Computed values

AuCu<sub>2</sub> (I4/mmm) was studied in DFT-PBEsol (remark: doubtful), where its maximum first-shell bond length around copper equals 3.058 Å.

Within DFT (r2SCAN), FeI<sub>2</sub>NiP<sub>2</sub> (Pm) (under 6 GPa) is found to have a lattice constant b of 3.527 Å, a c-axis length of 5.825 Å, a mass density of 6.584 g/cm³ and an average nearest-neighbor distance of 2.325 Å.

Within DFT-PBE, VRuSi (F-43m) is found to have a mean density of states in a window of roughly ±0.2 eV centred on E<sub>F</sub> of 1.483 states/eV per atom and a Fermi-surface average of v<sub>F</sub> of 2.318 10⁵ m/s.

platinum(IV) sulfide (P-3m1) was studied in GFN1-xTB (tight binding), where its lowest q = 0 optical phonon frequency ν<sub>opt</sub> (minus sign if imaginary) equals -237.6 cm⁻¹.

Al4TeSe2S (P3m1) was studied in PBE+D3(BJ), where its m<sub>h</sub>* (harmonic average over directions) equals 0.310 m_0.

Within DFT-PBE, ordered WGe<sub>0.5</sub>Si<sub>1.5</sub> (Amm2) ((100)-plane biaxial strain: +3%) is found to have a volume per atom of 15 A^3/atom.

Within r2SCAN+rVV10, CuRh (P6<sub>3</sub>/mmc) is found to have a mean density of states in a window of roughly ±0.2 eV centred on E<sub>F</sub> of 1.119 states/eV per atom and a Fermi-surface average of v<sub>F</sub> of 3.430 10⁵ m/s.

Mo4S7Se (P3m1) was studied in GLLB-SC (remark: doubtful), where its effective mass of electrons equals 0.66 m_0.

Experimentally, Ge0.25Si0.75 (diamond-type random alloy, Fd-3m) has a highest zone-centre phonon of 502 cm⁻¹ (film, 300 K, Raman scattering). Within DFT-PBEsol, ordered Ge<sub>0.25</sub>Si<sub>0.75</sub> (R3m) (under biaxial strain of +2.4% in the (0001) plane, other dimensions fixed) (remark: without LO-TO splitting) is found to have an ω<sub>max</sub>(Γ) of 465 cm⁻¹.

Within DFT-PBE, Sm2Mn2CoSi5 (Ibam) is found to have a volume per atom of 16 A^3/atom.

In the lab, MgO (Fm-3m) at ambient pressure shows a band gap of 7.83 eV. Within GW (G0W0@PBE), magnesia (under 4.5 GPa) is found to have a theoretical bandgap energy of 7.7 eV.

BiSbSe<sub>3</sub> (Cc) was studied in DFT-PBE, where its shortest Sb–neighbor distance in the first coordination shell equals 2.673 Å and its maximum first-shell bond length around antimony equals 2.745 Å.

Within MACE-MPA-0 (machine-learned potential), AuInS2 (P3m1) is found to have a lowest q = 0 optical phonon frequency ν<sub>opt</sub> (minus sign if imaginary) of 16.42 cm⁻¹.

Within PBE+D3(BJ), InGa7Se7S (P3m1) is found to have a unit cell dimension a of 3.788 Å, a c-axis length of 32.02 Å, a mass density of 4.956 g/cm³, an average nearest-neighbor distance of 2.476 Å, a shortest Se–neighbor distance in the first coordination shell of 2.484 Å and a maximum first-shell bond length around selenium of 2.488 Å.

HfZrTi2O8 (Pmmm) (+2% biaxial strain in the (001) plane) was studied in DFT-PBE, where its theoretical bandgap energy equals 1.8 eV.

ordered Mg<sub>0.25</sub>Cd<sub>0.5</sub>Zn<sub>0.25</sub>Se (Cm) was studied in vdW-DF-C09, where its formation enthalpy equals -0.7 eV atom⁻¹.

CaF<sub>4</sub>Mn (I4/mcm) ((001)-plane biaxial strain: +2.4%) was studied in DFT-PBE, where its unit cell dimension a equals 5.591 Å, its c-axis length equals 10.69 Å, its mass density equals 3.401 g/cm³, its average nearest-neighbor distance equals 2.136 Å, its shortest Mn–neighbor distance in the first coordination shell equals 2.082 Å and its maximum first-shell bond length around manganese equals 2.082 Å.

Within DFT-PBEsol, Ir<sub>2</sub>Nb (P6<sub>4</sub>22) (under 4.5 GPa) is found to have a theoretical bandgap energy of 0.0 eV.

Experimentally, unstrained Fe2O5P (I41/amd) has a volume of 11.08 Å³/atom (293 K, diffraction). β-Fe<sub>2</sub>O<sub>5</sub>P (uniaxially strained by +0.5% along [110]) was studied in DFT-PBEsol, where its volume per atom equals 11 A^3/atom.

In the lab, unstrained HfSiO4 (I41/amd) shows a volume of 10.73 Å³/atom (diffraction). Within SevenNet-0 (machine-learned potential), hafnium orthosilicate (Ima2) (uniaxially strained by +1% along [100]) is found to have a volume per atom of 26 A^3/atom.

C<sub>2</sub>SiZr (P3m1) was studied in DFT-PBEsol, where its m<sub>h</sub>* (harmonic average over directions) equals 0.942 m_0.

Within r2SCAN+D4, MgZn4O5 (C2/m) (-1.5% biaxial strain in the (001) plane) (remark: doubtful) is found to have a m<sub>h</sub>* (harmonic average over directions) of 0.878 m_0.

WMoO6 (Amm2) (at 3 GPa) was studied in DFT-PBEsol, where its effective mass of electrons equals 0.43 m_0.

Within PBE+D3(BJ), ordered W<sub>0.5</sub>Mo<sub>0.5</sub>SSe (P-6m2) ((0001)-plane biaxial strain: -3%) is found to have a static k value of 13.

Within DFT-PBE, In<sub>4</sub>Ni (I4/mmm) is found to have a volume per atom of 22 A^3/atom.

Within DFT-PBE, LaN<sub>5</sub>Y<sub>4</sub> (R-3m) (under biaxial strain of +2% in the (0001) plane, other dimensions fixed) (remark: without LO-TO splitting) is found to have an ω<sub>max</sub>(Γ) of 504 cm⁻¹.

CGe<sub>3</sub>Si<sub>2</sub> (Cm) (sheared by +3% between the [001] and [010] axes) was studied in DFT-PBEsol, where its theoretical bandgap energy equals 0.0 eV.

MgZnF4 (P-421m) was studied in DFT (LDA) (remark: doubtful), where its m<sub>h</sub>* (harmonic average over directions) equals 4.891 m_0.

ordered CdSn<sub>2</sub>S<sub>1.5</sub>Se<sub>1.5</sub> (P2/m) was studied in DFT-PBEsol, where its volume per atom equals 24 A^3/atom.

Within DFT-PBEsol, ordered SrHf<sub>0.5</sub>Ti<sub>0.5</sub>O<sub>3</sub> (P4/mmm) (uniaxially strained by +2% along [100]) is found to have a volume per atom of 13 A^3/atom.

Within DFT-PBEsol, BN<sub>4</sub>Sc<sub>2</sub>Y (I4/mmm) is found to have a formation enthalpy of -1.1 eV atom⁻¹.

Within DFT-PBE, a sheet of Pb3GeSe4 (remark: doubtful) is found to have an electron affinity of 2.8 eV.